| Formula | Symmetry | System | Method | Result | observed |
|---|---|---|---|---|---|
| TiGe$_3$Te$_8$ | P2 | - | DFT-r2SCAN | density ρ 5.932 g/cm3; mean nearest-neighbor separation 2.812 Å; a 5.969 Å; unit-cell edge length b 7.847 Å; c lattice constant 7.693 Å; conventional unit-cell parameter β 91.95 degrees | - |
| barium aluminum tantalate | Fm-3m | ε_[001] = +0.5%, uniaxial | DFT-r2SCAN | density ρ 7.563 g/cm3; mean nearest-neighbor separation 2.147 Å; smallest first-neighbour distance of tantalum 2.013 Å; distance from Ta to its farthest first-shell neighbor 2.017 Å; average strain perpendicular to the loading direction -0.161 % | - |
| K$_3$TeH | Pm-3m | - | DFT-r2SCAN | density ρ 2.684 g/cm3; mean nearest-neighbor separation 2.890 Å; a 5.338 Å; mean distance d$_{avg}$ of the 2 nearest atoms from the K site 2.669 Å | a = 5.359 Å (powder X-ray diffraction) |
| silver silicide Ag$_4$Si | Cmmm | - | DFT-r2SCAN | density ρ 8.550 g/cm3; mean nearest-neighbor separation 2.587 Å; a 4.300 Å; unit-cell edge length b 9.584 Å; c lattice constant 4.331 Å; mean distance d$_{avg}$ of the 2 nearest atoms from the Ag site 2.587 Å | - |